compound, space group, case, theory, atomic volume [A^3/atom], experiment
InAl3N3As, #160, -, PET-OMat-S (machine-learned potential), 14.6, -
Hg2ZnSeTe2, #119, -, DFT-LDA, 29.7, -
LaNb2Ru3, #123, -, HSE03, 17.8, -
K2TlTaSe4, #121, biaxially strained by -2.4% in the (001) plane, DFT (r2SCAN), 30.9, -
Zn3TeS2, #24, -, DFT (r2SCAN), 20.3, -
Cu2GaFeTe4, I-4, -, DFT (PBEsol), 25.8, -
Mo2RuIr5Al4, #139, -, PET-OMAD-S (machine-learned potential), 13.7, -
wurtzite gallium monoarsenide, -, biaxially strained by -1.5% in the (11-20) plane, DFT (PBEsol), 22.5, unstrained GaAs (F-43m): volume 22.59 Å³/atom (diffraction)